Computed values

* VS (vanadium sulfide) [Cmcm, no. 63]: r²SCAN maximum spin moment within an atomic sphere 2.22 Bohr magnetons, energy by which the best altermagnetic configuration is favored over the best non-altermagnetic one -189 meV per magnetic atom
* MnTiO$_{3}$ (manganese titanium oxide) [P$\bar{1}$, no. 2]: r²SCAN+U maximum spin moment within an atomic sphere 4.10 Bohr magnetons; vs measured: MnTiO3 (R-3): ordered moment = 4.529 μB (for Mn, 5 K, neutron powder diffraction)
* Mg$_{2}$Ir$_{3}$Zn intermetallic [P6$_{3}$/mmc, no. 194]: r²SCAN maximum spin moment within an atomic sphere 0.30 Bohr magnetons
* Fe(CO$_{3}$)(SO$_{4}$) [P$\bar{1}$, no. 2]: r²SCAN+U+rVV10 maximum spin moment within an atomic sphere 3.92 Bohr magnetons
* CoPO4 [Pnma]: r²SCAN+U maximum spin moment within an atomic sphere 2.98 Bohr magnetons, mean spin-splitting energy over the uppermost 1 eV of the occupied bands 0.019 eV, average spin splitting within 1 eV above the conduction band minimum 0.006 eV; vs measured: ordered moment = 3.1 μB (for Co, neutron powder diffraction)
* LaFeWO$_{6}$ (lanthanum iron tungsten oxide) [Pc, no. 7]: r²SCAN+U maximum spin moment within an atomic sphere 4.00 Bohr magnetons, energy by which the best altermagnetic configuration is favored over the best non-altermagnetic one -19 meV per magnetic atom
* FrAmTe4 [P4/nbm]: r²SCAN+rVV10 maximum spin moment within an atomic sphere 6.36 Bohr magnetons
* SrAg$_{2}$ScF$_{8}$ (strontium silver scandium fluoride) [P$\bar{1}$, no. 2]: r²SCAN maximum spin moment within an atomic sphere 0.33 Bohr magnetons
* Y$_{3}$FeSe (yttrium iron selenide) [P2$_{1}$/m, no. 11]: r²SCAN maximum spin moment within an atomic sphere 2.53 Bohr magnetons
* Li$_{3}$NiIn$_{2}$O$_{6}$ (lithium nickel indium oxide) [C2/m, no. 12]: r²SCAN+U maximum spin moment within an atomic sphere 1.00 Bohr magnetons
* aplowite (CoSO$_{4}$·4H$_{2}$O): r²SCAN+U+rVV10 maximum spin moment within an atomic sphere 2.64 Bohr magnetons, energy by which the best altermagnetic configuration is favored over the best non-altermagnetic one -0.1 meV per magnetic atom
* Ba$_{4}$YMo$_{3}$O$_{12}$ (barium yttrium molybdenum oxide) [Immm, no. 71]: r²SCAN+U maximum spin moment within an atomic sphere 1.00 Bohr magnetons
* V$_{4}$MoMn intermetallic [P$\bar{3}$m1, no. 164]: r²SCAN maximum spin moment within an atomic sphere 2.45 Bohr magnetons
* RaGdAgSe$_{3}$ (radium gadolinium silver selenide) [Cmcm, no. 63]: r²SCAN+rVV10 maximum spin moment within an atomic sphere 6.99 Bohr magnetons, energy by which the best altermagnetic configuration is favored over the best non-altermagnetic one -0.5 meV per magnetic atom
* MnRh$_{2}$Se$_{4}$ (manganese rhodium selenide) [Fd$\bar{3}$m, no. 227]: r²SCAN maximum spin moment within an atomic sphere 4.13 Bohr magnetons
* GdBiO$_{3}$ (gadolinium bismuth oxide) [R$\bar{3}$, no. 148]: r²SCAN maximum spin moment within an atomic sphere 6.85 Bohr magnetons
* FeCoZn$_{2}$ intermetallic [P4mm, no. 99]: r²SCAN maximum spin moment within an atomic sphere 2.91 Bohr magnetons
* VPt$_{4}$ intermetallic [I4/m, no. 87]: r²SCAN maximum spin moment within an atomic sphere 1.02 Bohr magnetons
* Ba$_{2}$AgF$_{8}$ (barium silver fluoride) [Immm, no. 71]: r²SCAN maximum spin moment within an atomic sphere 0.47 Bohr magnetons
* CaCuF$_{4}$ (calcium copper fluoride) [I4/mcm, no. 140]: r²SCAN maximum spin moment within an atomic sphere 0.77 Bohr magnetons, energy by which the best altermagnetic configuration is favored over the best non-altermagnetic one -1.8 meV per magnetic atom
* KCuHfF$_{7}$ (potassium copper hafnium fluoride) [Cmcm, no. 63]: r²SCAN+U maximum spin moment within an atomic sphere 0.80 Bohr magnetons, energy by which the best altermagnetic configuration is favored over the best non-altermagnetic one -22 meV per magnetic atom
* CoNiRh$_{4}$ intermetallic [C2/m, no. 12]: r²SCAN maximum spin moment within an atomic sphere 2.17 Bohr magnetons
* Ca$_{2}$Rh$_{3}$ intermetallic [Immm, no. 71]: r²SCAN maximum spin moment within an atomic sphere 0.55 Bohr magnetons
* V$_{4}$Pt$_{5}$Au intermetallic [P4/mmm, no. 123]: r²SCAN maximum spin moment within an atomic sphere 1.17 Bohr magnetons
* MgVO$_{2}$ (magnesium vanadium oxide) [Fd$\bar{3}$m, no. 227]: r²SCAN+U maximum spin moment within an atomic sphere 2.19 Bohr magnetons, energy by which the best altermagnetic configuration is favored over the best non-altermagnetic one -3.5 meV per magnetic atom
* RbRuF$_{6}$ (rubidium ruthenium fluoride) [R$\bar{3}$m, no. 166]: r²SCAN maximum spin moment within an atomic sphere 1.63 Bohr magnetons
* Mg$_{4}$MnTe$_{4}$Se [I$\bar{4}$, no. 82]: r²SCAN+rVV10 maximum spin moment within an atomic sphere 4.40 Bohr magnetons
* ytterbium aluminium garnet (Yb$_{3}$Al$_{5}$O$_{12}$): r²SCAN maximum spin moment within an atomic sphere 0.92 Bohr magnetons, energy by which the best altermagnetic configuration is favored over the best non-altermagnetic one -0.3 meV per magnetic atom
* LiUO3 [R3c]: r²SCAN+U maximum spin moment within an atomic sphere 0.93 Bohr magnetons, mean spin-splitting energy over the uppermost 1 eV of the occupied bands 0.000 eV, average spin splitting within 1 eV above the conduction band minimum 0.019 eV, energy by which the best altermagnetic configuration is favored over the best non-altermagnetic one 2.6 meV per magnetic atom
* Li$_{4}$Ce$_{3}$Ge$_{4}$ (lithium cerium germanide) [Immm, no. 71]: r²SCAN maximum spin moment within an atomic sphere 0.92 Bohr magnetons
* Sc8FeAg2 [C2/m]: r²SCAN maximum spin moment within an atomic sphere 1.22 Bohr magnetons
* Zr$_{2}$MnZn intermetallic [P4/mmm, no. 123]: r²SCAN maximum spin moment within an atomic sphere 3.45 Bohr magnetons